We ran DFT-LDA on In2GaSb2Bi [Imm2] and found that its V/N is 33.1 Å³ per atom.

When Ba2SO [P4/mmm] is calculated with r2SCAN meta-GGA, the V/N is 28.0 Å³ per atom.

When Ti2Pt2GeSi [Pmn21] is calculated with r2SCAN meta-GGA, the V/N is 15.2 Å³ per atom.

Experimentally, Hf2Au (I4/mmm) has a volume of 20.19 Å³/atom (diffraction). We ran DFT (PBEsol) on Hf2Au [I4/mmm] and found that its V/N is 19.7 Å³ per atom.